At the HSE06@PBE level, Zr3SiO8 (Immm) shows a calculated minimum vertical band gap of 4.416 eV.
At the GW (G₀W₀@PBE) level, InN3ScY (P3m1) shows a calculated minimum vertical band gap of 2.884 eV.
At the HSE06@PBE level, ordered Ge0.5Sn0.5O (P4mm) shows a calculated minimum vertical band gap of 2.778 eV.
At the PBE0 level, ordered Sn0.375Si0.125Ge0.5 (P3m1) (-2.4% biaxial strain in the (11-20) plane) (remark: doubtful: the step to a band edge, which was taken from another method's bands, may not hold here) shows a calculated minimum vertical band gap of 0.947 eV.
At the GW (G₀W₀@PBE) level, AlAs2Ga2Sb (Cm) shows a calculated minimum vertical band gap of 1.334 eV.
At the GW (G₀W₀@PBE) level, titania (P4_2/nmc) (on the lattice of HfO2) shows a calculated minimum vertical band gap of 3.210 eV. When unstrained TiO2 (anatase, I41/amd) is measured, the smallest direct gap is 3.98 eV (experiment quoted from earlier work).
At the HSE06@PBE level, anti-Ruddlesden-Popper OP2Sr4 (+3% biaxial strain in the (001) plane) shows a calculated minimum vertical band gap of 2.089 eV.
According to PBE+U, dilithium chromate (Cmcm) has a calculated minimum vertical band gap of 2.551 eV.
According to PBE, CrMoO8Sr2 (I-4m2) (remark: doubtful) has a calculated minimum vertical band gap of 2.787 eV.
According to HSEsol, Cl8Hf3Na2 (R3m) has a calculated minimum vertical band gap of 1.125 eV.
At the HSE06 level, ordered PbZr0.5Ti0.5O3 (P4mm) (-2% biaxial strain in the (001) plane) shows a calculated minimum vertical band gap of 3.898 eV.
According to HSE06@PBE, ordered Ba0.5Sr0.5ZrO3 (R3m) (+2.25% biaxial strain in the (0001) plane) has a calculated minimum vertical band gap of 4.892 eV.
According to PBE0@PBE, a two-dimensional structure of Ga5InTe6 has a calculated minimum vertical band gap of 2.727 eV.
According to revPBE, trigonal GST-225 (+1.8% shear strain between [11-20] and [0001]) (remark: doubtful: the k-points may have missed a band edge, or a crossing of bands) has a calculated minimum vertical band gap of 0.254 eV. In experiments on unstrained Ge2Sb2Te5 (hexagonal, P-3m1), the optical gap is 0.5 eV.
At the vdW-DF-C09 level, a two-dimensional structure of SSeW (+1% uniaxial strain along a shortest lattice vector) shows a calculated minimum vertical band gap of 1.792 eV.
According to PBEsol, Bi4Mg3Y2 (P-43m) has a calculated minimum vertical band gap of 1.313 eV.
According to r²SCAN, As2GaIn2P (P3m1) (+3% uniaxial strain along [0001]) (remark: doubtful: the gap is so narrow that the bands may be crossed or inverted) has a calculated minimum vertical band gap of 0.113 eV.
At the PBE0@PBE level, CdZn5Te6 (P3m1) shows a calculated minimum vertical band gap of 2.303 eV.
According to HSE06@PBE, GeN4Si2 (P2_1/m) (+1% biaxial strain in the (001) plane) has a calculated minimum vertical band gap of 5.051 eV.
According to r²SCAN, Nb2O5 (Cmmm) (+0.8% uniaxial strain along [100]) has a calculated minimum vertical band gap of 2.455 eV. Experimentally, unstrained Nb2O5 (orthorhombic, Pbam) has a band gap of 3.5 eV.
According to PBE+rVV10L, HfPtSe4 (P2/m) (+1.5% uniaxial strain along [001]) (remark: doubtful: the gap is so narrow that the bands may be crossed or inverted) has a calculated minimum vertical band gap of 0.492 eV.
According to PBE0, cubic tripotassium bismuthide (Fm-3m) (-1% uniaxial strain along [110]) has a calculated minimum vertical band gap of 1.389 eV.
According to HSE06, PdSnTh (F-43m) has a calculated minimum vertical band gap of 0.767 eV.
At the PBE0@PBE level, bulk Janus 3R-MoSSe shows a calculated minimum vertical band gap of 2.879 eV.
According to PBE+D3, AlGaP3Tl (Imm2) has a calculated minimum vertical band gap of 0.737 eV.
At the r²SCAN level, ZrO2 (P42/nmc) (-1% uniaxial strain along [001]) shows a calculated minimum vertical band gap of 4.684 eV. When ZrO2 (tetragonal, P42/nmc) is measured, the smallest direct gap is 5.87 eV (film, nanostructure, 5 nm layers in Al2O3 nanolaminate, Al2O3 absorption subtracted, optical transmission and reflection).
According to PBEsol, Ca2ScNbO6 (Pmm2) has a calculated minimum vertical band gap of 2.593 eV.
At the vdW-DF-cx level, boron nitride (P6_3/mmc) (+2% biaxial strain in the (0001) plane, other dimensions held) shows a calculated minimum vertical band gap of 3.290 eV. In the lab, BN (hexagonal (layered), P63/mmc) shows a smallest direct gap of 6.42 eV (film, 300 K, photocurrent excitation spectroscopy).
At the vdW-DF-C09 level, AlAs3Ga2 (Imm2) (-1.6% uniaxial strain along [010]) shows a calculated minimum vertical band gap of 0.887 eV.
At the PBEsol level, O6Se2Sn (Pa-3) (+0.75% uniaxial strain along [001]) shows a calculated minimum vertical band gap of 2.945 eV.
At the PBE0 level, ordered Sn0.5Ge0.5O2 (I4_1md) (+3% biaxial strain in the (001) plane, other dimensions held) shows a calculated minimum vertical band gap of 3.105 eV.
According to PBE0@PBE, Ge3SO6 (Cmcm) has a calculated minimum vertical band gap of 4.714 eV.